monoclinic PbCu2O2 (space group C2/c) by rev-vdW-DF2 => volume 15.2 Å³ per atom [lab value: volume 15.08 Å³/atom (diffraction)]
monoclinic In4(P2S6)3 (space group P21/c) by vdW-DF2 => volume 25.1 Å³ per atom [lab value: volume 22.39 Å³/atom (diffraction)]
hexagonal Ba4Ge3S9Cl2 (space group P63) by vdW-DF2 => volume 30.6 Å³ per atom [lab value: volume 27.96 Å³/atom (293 K, diffraction)]
rhombohedral BiI3 (space group R-3) by r2SCAN+D3 => volume 43.6 Å³ per atom [lab value: volume 42.23 Å³/atom (diffraction)]
wurtzite-stannite Li2CdGeS4 by DFT (PBE) => volume 21.8 Å³ per atom [lab value: volume 21.10 Å³/atom (296 K, diffraction)]
hexagonal ThSi2 (space group P6/mmm) by r2SCAN-L => volume 20.4 Å³ per atom [lab value: volume 19.35 Å³/atom (diffraction)]
tetragonal TiBe12 (space group I4/mmm) by RPBE => volume 8.8 Å³ per atom
cubic SiI4 (space group Pa-3) by rVV10 => volume 41.1 Å³ per atom [lab value: volume 42.98 Å³/atom (diffraction)]